{"formula": "Ba3Nb6Si4O26", "sg": "P-62m, No. 189", "xc": "r2SCAN", "gap slope with pressure [meV/GPa]": 49.4, "computed gap slope with log volume [eV]": -5.02, "computed least direct gap slope with log volume [eV]": -4.76, "hydrostatic bulk modulus [GPa]": 102}
{"formula": "2H-niobium disulphide", "sg": "P6_3/mmc, No. 194", "xc": "r2SCAN+rVV10", "gap slope with pressure [meV/GPa]": -16.0, "computed gap slope with log volume [eV]": 0.59, "computed least direct gap slope with log volume [eV]": 0.41, "log moment slope with log volume": 0.79, "hydrostatic bulk modulus [GPa]": 36.8, "observed": "NbS2 (3-layer polytype, R3m): bulk modulus 57 GPa (powder X-ray diffraction in a diamond anvil cell to 14 GPa)"}
{"formula": "Ba3Tm2O5Cl2", "sg": "I4/mmm", "xc": "r2SCAN", "remark": "4f levels left out", "gap slope with pressure [meV/GPa]": -20.7, "computed gap slope with log volume [eV]": 1.46, "computed least direct gap slope with log volume [eV]": 1.42, "hydrostatic bulk modulus [GPa]": 70.4}
{"formula": "Rb2Be2Si2O7", "sg": "Pnn2", "xc": "r2SCAN", "gap slope with pressure [meV/GPa]": 107, "computed gap slope with log volume [eV]": -5.38, "computed least direct gap slope with log volume [eV]": -5.38, "hydrostatic bulk modulus [GPa]": 50.1}
{"formula": "huntite-type neodymium ferroborate", "xc": "r2SCAN+U", "remark": "4f levels left out; 4f moments left out", "gap slope with pressure [meV/GPa]": 17.1, "computed gap slope with log volume [eV]": -2.90, "computed least direct gap slope with log volume [eV]": -2.98, "log moment slope with log volume": 0.04, "hydrostatic bulk modulus [GPa]": 169}
{"formula": "RbCON4H", "sg": "P-1, No. 2", "xc": "r2SCAN", "gap slope with pressure [meV/GPa]": -79.4, "computed gap slope with log volume [eV]": 1.00, "computed least direct gap slope with log volume [eV]": 0.94, "hydrostatic bulk modulus [GPa]": 12.5}
{"formula": "AgBi(CO3)2", "sg": "C2/c, No. 15", "xc": "r2SCAN", "gap slope with pressure [meV/GPa]": 7.2, "computed gap slope with log volume [eV]": -0.28, "computed least direct gap slope with log volume [eV]": -0.88, "hydrostatic bulk modulus [GPa]": 38.7}
{"formula": "K2CoO2", "sg": "P21/c", "xc": "r2SCAN+U", "gap slope with pressure [meV/GPa]": 93.8, "computed gap slope with log volume [eV]": -3.22, "computed least direct gap slope with log volume [eV]": -3.22, "log moment slope with log volume": 0.08, "hydrostatic bulk modulus [GPa]": 34.3}
{"formula": "KOH·H2O", "sg": "P2_1/c, No. 14", "xc": "r2SCAN", "gap slope with pressure [meV/GPa]": 187, "computed gap slope with log volume [eV]": -5.22, "computed least direct gap slope with log volume [eV]": -5.38, "hydrostatic bulk modulus [GPa]": 28.0}
{"formula": "Ca2ScCrO6", "sg": "P21/c", "xc": "r2SCAN+U", "gap slope with pressure [meV/GPa]": -9.1, "computed gap slope with log volume [eV]": 1.56, "computed least direct gap slope with log volume [eV]": 0.21, "log moment slope with log volume": 1.00, "hydrostatic bulk modulus [GPa]": 171}
{"formula": "Eu3Sb5O12", "sg": "I-43m, No. 217", "xc": "r2SCAN", "gap slope with pressure [meV/GPa]": 14.7, "computed gap slope with log volume [eV]": -0.95, "computed least direct gap slope with log volume [eV]": -0.97, "log moment slope with log volume": 0.11, "hydrostatic bulk modulus [GPa]": 64.7}
{"formula": "AgInS2", "sg": "R-3m", "xc": "r2SCAN", "gap slope with pressure [meV/GPa]": 48.7, "computed gap slope with log volume [eV]": -2.75, "computed least direct gap slope with log volume [eV]": -1.95, "hydrostatic bulk modulus [GPa]": 56.5, "observed": "AgInS2 (chalcopyrite, I-42d): bulk modulus 54.1 GPa"}
{"formula": "BaAgP", "sg": "P213", "xc": "r2SCAN+rVV10", "gap slope with pressure [meV/GPa]": -18.0, "computed gap slope with log volume [eV]": 0.83, "computed least direct gap slope with log volume [eV]": 0.89, "hydrostatic bulk modulus [GPa]": 46.3}
{"formula": "CdI2-type VCl2", "sg": "P-3m1", "xc": "r2SCAN+U+rVV10", "gap slope with pressure [meV/GPa]": -8.1, "computed gap slope with log volume [eV]": 0.18, "computed least direct gap slope with log volume [eV]": 0.18, "log moment slope with log volume": 0.06, "hydrostatic bulk modulus [GPa]": 22.2, "observed": "bulk modulus 22.5 GPa"}
{"formula": "Gd3ONTe2", "sg": "Pnma, No. 62", "xc": "r2SCAN", "gap slope with pressure [meV/GPa]": -12.1, "computed gap slope with log volume [eV]": 0.77, "computed least direct gap slope with log volume [eV]": 0.85, "log moment slope with log volume": 0.01, "hydrostatic bulk modulus [GPa]": 63.3}
{"formula": "KNdPdO3", "sg": "C2/m, No. 12", "xc": "r2SCAN", "remark": "4f levels left out", "gap slope with pressure [meV/GPa]": 5.4, "computed gap slope with log volume [eV]": -0.38, "computed least direct gap slope with log volume [eV]": -0.81, "hydrostatic bulk modulus [GPa]": 70.6}
{"formula": "stannite CCoTS", "xc": "r2SCAN", "gap slope with pressure [meV/GPa]": -0.5, "computed gap slope with log volume [eV]": 0.04, "log moment slope with log volume": 0.23, "hydrostatic bulk modulus [GPa]": 77.8}
{"formula": "chalcopyrite magnesium silicon phosphide", "sg": "I-42d, No. 122", "xc": "r2SCAN", "gap slope with pressure [meV/GPa]": -42.8, "computed gap slope with log volume [eV]": 3.35, "computed least direct gap slope with log volume [eV]": 3.35, "hydrostatic bulk modulus [GPa]": 78.1}
{"formula": "Ca2ZrMoO6", "sg": "P2_1/c, No. 14", "xc": "r2SCAN+U", "gap slope with pressure [meV/GPa]": -4.0, "computed gap slope with log volume [eV]": 0.69, "computed least direct gap slope with log volume [eV]": 0.41, "log moment slope with log volume": 0.19, "hydrostatic bulk modulus [GPa]": 170}
{"formula": "La2OSeF2", "sg": "P6_3/m, No. 176", "xc": "r2SCAN", "gap slope with pressure [meV/GPa]": -1.1, "computed gap slope with log volume [eV]": 0.09, "computed least direct gap slope with log volume [eV]": 0.09, "hydrostatic bulk modulus [GPa]": 80.2}
{"formula": "NaBa4CuO4(CO3)2", "sg": "I-42m", "xc": "r2SCAN", "gap slope with pressure [meV/GPa]": 24.3, "computed gap slope with log volume [eV]": -1.86, "computed least direct gap slope with log volume [eV]": -1.99, "hydrostatic bulk modulus [GPa]": 76.8}
{"formula": "BaSeS3", "sg": "Pnma", "xc": "r2SCAN+rVV10", "gap slope with pressure [meV/GPa]": -62.3, "computed gap slope with log volume [eV]": 1.88, "hydrostatic bulk modulus [GPa]": 30.1}
{"formula": "Mg6MnN5", "sg": "P63/mcm", "xc": "r2SCAN", "gap slope with pressure [meV/GPa]": -23.9, "computed gap slope with log volume [eV]": 2.63, "log moment slope with log volume": 0.29, "hydrostatic bulk modulus [GPa]": 110}
{"formula": "C8H9BrF3NO", "sg": "P1", "xc": "r2SCAN+rVV10", "gap slope with pressure [meV/GPa]": -36.0, "computed gap slope with log volume [eV]": 0.46, "computed least direct gap slope with log volume [eV]": 0.05, "hydrostatic bulk modulus [GPa]": 12.8}